First-principles data

Ga3Ag5 [C2/m, #12]; HSE06; density of states within about 0.2 eV of the Fermi level: 0.230 states/eV per atom
GeSi7 [R-3m], +1.6% biaxial strain in the (0001) plane; vdW-DF3-opt2; density of states within about 0.2 eV of the Fermi level: 0.465 states/eV per atom; energy relative to the unstrained cell: 5.144 meV/atom; mean in-plane stress, positive in tension: 2.250 GPa
AlMn3B4 [Pmmm, #47]; OFR2 (remark: doubtful: it includes the strain energy of another functional's geometry); energy of formation: -0.4 eV per atom
C4H10N12O8 [C2/c, #15], under 3 GPa pressure; GW (G0W0@r²SCAN); theoretical smallest direct gap: 6.042 eV
Sn2BiNbO6 [R3], +3% uniaxial strain along [11-20]; evGW@r²SCAN; theoretical smallest direct gap: 4.181 eV
α-molybdenum diboride [P6/mmm, #191], -0.5% [1-100] uniaxial strain; PBEsol; volume: 9 Å³ per atom [experiment: unstrained MoB2 (P6/mmm): volume 8.14 Å³/atom (diffraction)]
Pb2SrTe3 [P-3m1, #164], cell parameters taken from SrCa2Te3; HSE06; theoretical band gap: 1.7 eV
C12H16CdN2Se8 [C2/m, #12]; rVV10; hole mass (harmonic mean over directions): 0.989 m_e
Cu3AsS4 [Pc, #7]; LDA; density of states within about 0.4 eV of the Fermi level: 0.600 states/eV per atom
RuCu3Ga5 [I-4m2], at 20 GPa; CHGNet 0.3.0 (machine-learned potential) (remark: doubtful: it relaxed to a cell whose proportions differ from the given one's by over 8%); volume: 14 Å³ per atom
In2AuCuPd6 [P-1, #2], (001) plane strained biaxially by +0.8%; PBEsol; density of states within about 0.4 eV of the Fermi level: 0.439 states/eV per atom; energy relative to the unstrained cell: 1.783 meV/atom; mean in-plane stress, positive in tension: 2.202 GPa
NbCoCu4 [F-43m], +3% biaxial strain in the (001) plane; PBEsol (remark: doubtful: the average over energy may be far from the value at the Fermi level itself, and can even change the other way); density of states within about 0.2 eV of the Fermi level: 0.427 states/eV per atom
Sc2Si4O11 [P-1, #2]; r²SCAN+D3(BJ); lattice constant a: 5.288 Å; lattice constant b: 5.293 Å; lattice constant c: 9.828 Å; density: 2.588 g/cm³; mean distance to the nearest neighbour: 1.664 Å; shortest distance from Sc to its first shell of neighbours: 1.816 Å
MnIr2Si [Fm-3m]; RPA@PBEsol (remark: doubtful: it includes the strain energy of another functional's geometry); energy of formation: -0.5 eV per atom
Nb2Ta2C5 [Cm, #8], (001) plane strained biaxially by +2.4%; r2SCAN; longest distance from C to its first shell of neighbours: 2.369 Å; strain normal to the (001) plane: -1.524 %
NbTaCN [C2, #5]; r2SCAN; density: 11.26 g/cm³; mean distance to the nearest neighbour: 2.187 Å; lattice constant a: 10.91 Å; lattice constant b: 6.294 Å; lattice constant c: 5.466 Å; β of the conventional cell: 109.5 °
ThCr2Ge2 [I4/mmm]; PBEsol; density of states within about 0.2 eV of the Fermi level: 0.691 states/eV per atom; largest spin moment on one atom: 2.318 μB
Sn3Np [P4/mmm, #123], (100) plane strained biaxially by +0.5%; MACE-MPA-0 (machine-learned potential); energy relative to the unstrained cell: 0.380 meV/atom; mean in-plane stress, positive in tension: 0.479 GPa
Ge2CuS3 [P-3m1, #164]; HSE06; theoretical band gap: 0.0 eV
Cu2KCsC4 [P4/mmm, #123], (001) plane strained biaxially by +0.5%; PET-OMat-S (machine-learned potential); energy relative to the unstrained cell: 0.164 meV/atom; mean in-plane stress, positive in tension: 0.199 GPa
TaRu2Al5 [I4/mmm], at 6 GPa; optB86b-vdW; volume: 14 Å³ per atom
CuCo7Nb3Ti [R3m, #160], -4.5% strain along [11-20], no Poisson relaxation; PBEsol; density of states within about 0.4 eV of the Fermi level: 1.384 states/eV per atom; energy relative to the unstrained cell: 37.67 meV/atom; uniaxial stress, positive in tension: -22.43 GPa
In6Hf10N [P-31m, #162]; r2SCAN; volume: 20 Å³ per atom
CuNaSe [P63/mmc, #194]; PBEsol; lattice constant a: 4.075 Å; lattice constant c: 8.254 Å; density: 4.630 g/cm³; mean distance to the nearest neighbour: 2.612 Å
GeSb4Se7 [P-3m1, #164]; r²SCAN+rVV10 (remark: doubtful: the gap is so narrow that the bands may be inverted); mean electron mass: 0.14 electron masses
In4Au2Pd [R-3m, #166]; SevenNet-l3i5 (machine-learned potential) (remark: without LO-TO splitting); top optical phonon: 150 cm⁻¹
BeHg3STe3 [Amm2]; r2SCAN; density: 7.194 g/cm³; mean distance to the nearest neighbour: 2.525 Å; lattice constant a: 4.358 Å; lattice constant b: 8.744 Å; lattice constant c: 12.43 Å; mean distance from the Be site to its 4 nearest neighbours: 2.495 Å
Ga2Mg5Ca [Immm, #71]; r2SCAN; density: 2.744 g/cm³; mean distance to the nearest neighbour: 2.815 Å; lattice constant a: 4.126 Å; lattice constant b: 8.377 Å; lattice constant c: 10.54 Å; mean distance from the Ca site to its 4 nearest neighbours: 3.210 Å
TlCs2PO4 [Imm2, #44]; HSE06; volume: 22 Å³ per atom
GaCd3In4Zr8 [I4/mmm, #139], -1.5% [001] uniaxial strain; r2SCAN; lattice constant a: 6.318 Å; lattice constant c: 17.02 Å; density: 7.803 g/cm³; mean distance to the nearest neighbour: 3.056 Å; shortest distance from In to its first shell of neighbours: 3.115 Å; longest distance from In to its first shell of neighbours: 3.159 Å
Gd2CN2O2 [P-3m1, #164], biaxially strained by +1.5% in the (0001) plane, cell otherwise fixed; PBEsol; net moment: 2.0 μB per atom
molybdenum hexafluoride [Im-3m, #229], under 6 GPa pressure; vdW-DF; lowest optical phonon at the zone centre (negative if imaginary): -135.3 cm⁻¹